Calculated properties

Fe2Dy4N7 in C2/m / r2SCAN / cell volume per atom: 12.1 Å³ per atom
Fe5Al2Si in I4/mmm / r2SCAN / cell volume per atom: 11.9 Å³ per atom
MnCr2O4 (manganese(II) chromite) in Fd-3m / r2SCAN / cell volume per atom: 10.7 Å³ per atom; vs experimental value: volume = 10.72 Å³/atom (diffraction)
TiZrN in Pmmn / revTPSS / cell volume per atom: 14.3 Å³ per atom